DFT results

Calculations on LaNaSe4 [No. 125] with r²SCAN+rVV10 yield an elastic shear modulus of 23 GPa and an elastic modulus (E) of 57 GPa.

Calculations on a ScNdGe(001) slab [No. 139] with r²SCAN+rVV10 yield a surface energy σ of 0.92 J m⁻².

Calculations on CdAg2SiTe3S [No. 1] with r2SCAN yield a calculated Kane energy at the minimum direct band gap of 2.63 eV.

Calculations on MgPd2 [Pnma] with r²SCAN+rVV10, from the Fermi surface yield a mean plasma frequency of 4.67 eV.

With r2SCAN, we obtain for BeCu2GeTe4 [No. 82] a mean atomic volume of 25.6 A^3/atom.

Calculations on InMg2AgS4 [No. 8] with derived from AMSET without the carriers' screening of phonons (r²SCAN's bands fitted to HSE06's, with spin-orbit coupling), and from the phonons' Boltzmann equation (r²SCAN) yield a ZT_max (n-type, T = 600 K, κ_ph scaled from 300 K) of 0.184.

Calculations on NaMo6Se8 [R-3] with r2SCAN yield a ΔH_f of -0.71 eV/atom.

With r2SCAN, we obtain for an Y2Sr2O5(100) slab [No. 64] a surface energy σ of 1.01 J m⁻².

Calculations on InLa3Te6 [No. 36] with r²SCAN with the gap of HSE06, with independent particles yield a maximum refractive index over all polarization directions at a wavelength of 1550 nm of 2.96.

Measurements on In2Mn2O7 (Fd-3m) find a bulk modulus of 240 GPa (powder, high-pressure X-ray diffraction). With r²SCAN+U, we obtain for In2Mn2O7 [No. 227] a B_0 of 219 GPa.

Calculations on Ti4ScN6 [No. 63] with r²SCAN+DMFT at 600 K with no U on the anions, paramagnetic, from the conductivity under 0.5 eV yield a DMFT plasma energy from the partial conductivity sum rule with a cutoff of 0.5 eV of 2.61 eV.

Calculations on Sc2SO6 [No. 19] with r2SCAN yield a mean atomic volume of 9.9 A^3/atom.

Calculations on MnH6C2P2O6 [No. 2] with HSE06 yield a calculated direct gap E_g^dir of 5.88 eV.

Calculations on InZnAsTe [No. 160] with Boltzmann equation in the hybrid HSE06 yield a HSE06 BTE fraction of phonon thermal conductivity arising from intermode tunneling at room temperature of 0.49 %, a ratio of maximum to minimum directional lattice thermal conductivity at room temperature from the Boltzmann transport equation with HSE06 of 1.22, a lowest directional lattice thermal conductivity at room temperature from the Boltzmann transport equation with HSE06 of 10.90 W/(m·K), a mean ratio of phonon linewidth to phonon frequency at room temperature from the Boltzmann equation with HSE06 force constants of 1.46 % and an average lattice thermal conductivity at room temperature (HSE06) of 12.49 W/(m·K).

Calculations on SrZr5O11 [P21/c] with r²SCANh (remark: without LO-TO splitting) yield a highest Γ-point phonon frequency of 807 cm⁻¹.

With Boltzmann equation in r²SCAN, we obtain for InBiO3 [No. 33] a r2SCAN BTE coherent share of κ_lat at room temperature of 14.84 %, a lattice thermal conductivity anisotropy ratio κ_max/κ_min at room temperature (BTE, r2SCAN) of 1.19, a lowest directional κ_L at room temperature (r2SCAN, phonon BTE) of 2.82 W/(m·K), a mean relative phonon linewidth at room temperature (BTE, r2SCAN) of 4.06 % and an isotropic average of the lattice thermal conductivity at room temperature at the r2SCAN level of 3.05 W/(m·K).